First-principles data

## AlTa6SiC4 in P-6m2
PET-OMat-S (machine-learned potential) results
average volume per atom: 13 A^3/atom

## MoTiN2 in P-3m1
vdW-DF2 results
average volume per atom: 11 A^3/atom

## TiZr2HfSe8 in I-42m
PBE results
average volume per atom: 24 A^3/atom

## Hf2Si3C5 in R3m
MACE-MPA-0 (machine-learned potential) results
average volume per atom: 13 A^3/atom

## BC8 Si, (001) plane strained biaxially by +2%
PET-OMAD-S (machine-learned potential) results
average volume per atom: 18 A^3/atom
experimental value: unstrained Si (Ia-3): volume 18.26 Å³/atom (diffraction)

## GaN in P-6m2
GFN1-xTB (tight binding) results
average volume per atom: 12 A^3/atom
experimental value: GaN (P63mc): volume 11.52 Å³/atom (diffraction)

## ZrCl4 in P2/c
SevenNet-0+D3(BJ) (machine-learned potential) results
average volume per atom: 27 A^3/atom
experimental value: volume 27.82 Å³/atom (diffraction)

## W2NbGe3Si3 in I4mm
PET-OMAD-S (machine-learned potential) results
average volume per atom: 14 A^3/atom

## InAgAsCl in I212121
PBE results
average volume per atom: 30 A^3/atom

## TiLiO3 in P4mm
MACE-MPA-0 (machine-learned potential) results
average volume per atom: 12 A^3/atom

## Ti5ZrN6 in C2/m, +2.4% uniaxial deformation along [100]
PET-OMat-S (machine-learned potential) results
average volume per atom: 10 A^3/atom

## SiGe in Cm, at 1 gigapascals
PBE results
average volume per atom: 22 A^3/atom

## WP in P63/mmc
PW91 results
average volume per atom: 15 A^3/atom
experimental value: WP (Pnma): volume 14.39 Å³/atom (diffraction)

## B3AlP4 in P-4m2
GFN1-xTB (tight binding) results
average volume per atom: 14 A^3/atom

## CrNb2Se4 in C2/m, -1% uniaxial deformation along [100]
PBEsol results
remark: doubtful
average volume per atom: 18 A^3/atom
experimental value: unstrained CrNb2Se4 (C2/m): volume 19.17 Å³/atom (diffraction)

## InAgSeS in I212121
PBE results
average volume per atom: 27 A^3/atom

## BaCaZr2O6 in Pm
LDA results
average volume per atom: 14 A^3/atom

## TeMoO6 in Pmm2, at 12 GPa
PET-OMat-S (machine-learned potential) results
average volume per atom: 13 A^3/atom

## TiZrBa2O6 in Pmm2, (001) plane strained biaxially by +2%
LDA results
average volume per atom: 14 A^3/atom

## PbSiCSe in R3m, at 2 gigapascals
RPBE results
average volume per atom: 24 A^3/atom

## fcc Ir
SCAN results
average volume per atom: 14 A^3/atom
experimental value: volume 14.15 Å³/atom (diffraction)

## Cs2Rb2PCl in R-3m
PET-MAD-S 1.6 (machine-learned potential) results
average volume per atom: 46 A^3/atom

## rock-salt SnSe
PBE results
average volume per atom: 28 A^3/atom
experimental value: volume 27.27 Å³/atom (diffraction)

## BiCuF4 in Cmmm, at 12 gigapascals
LDA results
average volume per atom: 13 A^3/atom